Crystal	Symmetry	Case	Functional	B_0 [GPa]	lab value
vacancy-ordered double perovskite SnCs₂Cl₆	-	-	PET-MAD-S 1.6 (machine-learned potential)	12	-
SrCaNb2O6	Fm-3m	-	MACE-MPA-0 (machine-learned potential)	182	-
cubic ordered Mg₀.₂₅Zn₀.₇₅Se	#221	-	LDA	84	-
ZrTaSiGe	Pmn21	-	PET-OMat-S (machine-learned potential)	102	-
monoclinic LuYSi₂O₇	#5	-	PBEsol	151	-
Al4TeSeS2	P3m1	-	PBE+D3(BJ)	32	-
rhombohedral Sb₂S₃	#166	-	SevenNet-l3i5+D3(BJ) (machine-learned potential)	50	Sb2S3 (Pnma): bulk modulus 26.9 GPa
trigonal ordered Zn₀.₅Hg₀.₅Te	#156	-	LDA	49	-
cubic AlGaCu	#216	-	SevenNet-l3i5 (machine-learned potential)	90	-
Ta2NbWAl12	Pmmm	-	PET-MAD-S 1.6 (machine-learned potential)	133	-
Cs2HgSe	Fm-3m	-	vdW-DF-C09	25	-
zinc-blende SnC	-	-	PBE	124	-
tetragonal ordered GaP₀.₅Sb₀.₅	#115	constrained to the In₂PSb lattice	SevenNet-l3i5 (machine-learned potential)	10	-
delafossite CuGaO2	R-3m	-	AM05	162	bulk modulus 202 GPa (delafossite, powder)
hexagonal NbTa₂C₃	#190	constrained to the Ta₂NbN₃ lattice	PBEsol	336	-
tetragonal Nb₂VGeSi₅	#107	-	PET-OMat-S (machine-learned potential)	152	-
tetragonal ordered Ga₀.₅Al₀.₅Bi	#115	-	WC	43	-
monoclinic TaLaBa₂O₆	#12	-	MACE-MPA-0 (machine-learned potential)	124	-
beta-MoSi₂	#180	-	PET-MAD-S 1.6 (machine-learned potential)	169	MoSi2 (I4/mmm): bulk modulus 210 GPa
trigonal ordered AlSe₀.₇₅S₀.₂₅	#156	-	PBE+D3(BJ)	32	-
YTaO4	P21	-	MACE-MPA-0 (machine-learned potential)	157	-
orthorhombic PtCoGeSi	#31	-	MACE-MPA-0 (machine-learned potential)	163	-
γ-MoC	#187	-	PBE	348	-
trigonal ordered AlP₀.₅As₀.₅	#156	-	PBE	74	-